Simulation summary

## ScCu₂InS₄ (I4̄, No. 82), biaxially strained by +1.5% in the (100) plane
DFT-PBEsol results
volume per atom: 20.7 Å³/atom

## L12 PtNi3 (Pm-3m)
EAM (force field) results
volume per atom: 11.4 Å³/atom

## theta-CuGa2 (P4/mmm)
PET-MAD-S 1.6 (machine-learned potential) results
volume per atom: 15.2 Å³/atom
experiment: volume = 15.59 Å³/atom (diffraction)

## Li₄Ag₂ZnSi (R3m, No. 160)
DFT-PBEsol results
ρ: 4.870 g/cc
mean distance to the closest neighbouring atom: 2.594 Å
a: 4.330 Å
unit cell dimension c: 21.23 Å
average nearest-neighbor distance at the 8-coordinate Si site: 2.629 Å

## ordered Ta₀.₅Nb₀.₅As₀.₅P₀.₅ (Pmm2, No. 25)
DFT-PBEsol results
remark: doubtful
D(E) averaged from about 0.2 eV below to about 0.2 eV above EF: 0.106 states/eV per atom

## Ge₂SbAlTe₅ (P3m1, No. 156), 40% unlike-species pairs, P3m1 ordering
DFT (LDA) results
D(E) averaged from about 0.4 eV below to about 0.4 eV above EF: 0.201 states/eV per atom

## VSe (Cmcm)
DFT-PBEsol results
a: 3.781 Å
b lattice parameter: 5.962 Å
unit cell dimension c: 5.936 Å
ρ: 6.449 g/cc
mean distance to the closest neighbouring atom: 2.552 Å

## SbNbAs₂F₂ (P6̄m2, No. 187)
LDA+U results
D(E) averaged from about 0.2 eV below to about 0.2 eV above EF: 0.307 states/eV per atom

## ordered WS₁.₅Se₀.₅ (P3m1, No. 156), uniaxial strain ε = +2% along [112̄0]
PBE+D3(BJ) results
remark: doubtful
CBM effective mass: 0.52 m_0

## Mo₃Sb₂ (R3̄m, No. 166), under 9 GPa pressure
DFT-PBE results
volume per atom: 18.6 Å³/atom

## Zn₂BVO₆ (R3, No. 146)
PET-OMat-S (machine-learned potential) results
lowest zone-center optical phonon frequency (negative if imaginary): 103.7 cm-1

## Cu (Fm-3m)
DFT-PBEsol results
ρ: 9.371 g/cc
mean distance to the closest neighbouring atom: 2.516 Å
a: 3.558 Å
average nearest-neighbor distance at the 12-coordinate Cu site: 2.516 Å
experiment: density = 8.96 g/cm³ (cubic, 298 K), a = 3.617 Å (diffraction)

## SnSb2Te4, sheet, -1.5% biaxial strain in its plane
DFT (LDA) results
VBM depth below vacuum: 4.70 eV

## FeRh₄SnGe₂ (Pbam, No. 55)
DFT-PBE results
ΔHf: -0.26 eV per atom

## ordered MgHf₀.₅Zr₀.₅O₃ (P4/mmm, No. 123)
revTPSS results
remark: doubtful: it includes the strain energy of another functional's geometry
ΔHf: -2.57 eV per atom

## α-SnO (P4/nmm, No. 129)
optB88-vdW results
lowest zone-center optical phonon frequency (negative if imaginary): 109.7 cm-1

## In₃AlN₃As (Pm, No. 6)
DFT-PBE results
ΔHf: -0.13 eV per atom

## LuGaO3 (P63/mmc)
HSE06@PBE results
calculated min. direct gap: 4.385 eV

## ZnO (P42/mnm)
DFT-PBE results
volume per atom: 13.0 Å³/atom
experiment: ZnO (P63mc): volume = 11.90 Å³/atom (298 K, diffraction)

## HfSnTe₄ (Imma, No. 74)
SCAN results
D(E) averaged from about 0.4 eV below to about 0.4 eV above EF: 0.484 states/eV per atom

## tetragonal Cu₂HgI₄, uniaxial strain ε = +2.4% along [110]
DFT-HSE06 results
calculated min. direct gap: 1.732 eV
experiment: Cu2HgI4 (I-42m): band gap = 1.96 eV (film, optical measurement)

## Cu₂NI (P4̄m2, No. 115)
DFT-PBE results
volume per atom: 20.1 Å³/atom

## ordered In₀.₅Al₀.₅As₀.₂₅Sb₀.₇₅ (Imm2, No. 44)
DFT-r2SCAN results
ΔHf: -0.02 eV per atom

## ordered Al₀.₅Ga₀.₅BAs₂ (P4̄2m, No. 111)
MACE-MPA-0 (machine-learned potential) results
remark: without LO-TO splitting
top zone-centre optical mode: 401 cm-1

## Te (Pm3̄m, No. 221)
DFT-r2SCAN results
volume per atom: 32.4 Å³/atom
experiment: Te (P3121): volume = 34.00 Å³/atom (diffraction)

## GaAlN2 (P3m1), +2% uniaxial strain along [0001]
GW (G0W0 from PBE) results
calculated min. direct gap: 4.081 eV

## Ni₈CAs (P4/mmm, No. 123)
DFT-PBE results
D(E) averaged from about 0.2 eV below to about 0.2 eV above EF: 1.352 states/eV per atom
spin polarization P close to the Fermi level: -38.26 %
largest atomic spin magnetic moment: 0.691 μ_B

## Nb₂CN (Pm, No. 6), biaxially strained by -3% in the (100) plane
DFT-r2SCAN results
out-of-plane strain ε⊥ for the (100) orientation: 2.441 %

## baddeleyite (ZrO₂)
DFT-r2SCAN results
incompressibility: 190 GPa
experiment: bulk modulus = 187 GPa (single crystal, average of single-crystal elastic constants from Brillouin scattering)

## beta-Mg₂Si
DFT-r2SCAN results
a: 6.338 Å
ρ: 2.001 g/cc
mean distance to the closest neighbouring atom: 2.745 Å
experiment: a = 6.338 Å (300 K), density = 2 g/cm³ (293 K, approximate value)

## FeCoNi₂ (Pmm2, No. 25), uniaxial strain ε = +0.5% along [001]
MEAM (force field) results
volume per atom: 11.3 Å³/atom

## MnBr₂, 2D slab
DFT-PBE results
remark: without LO-TO splitting
top zone-centre optical mode: 219 cm-1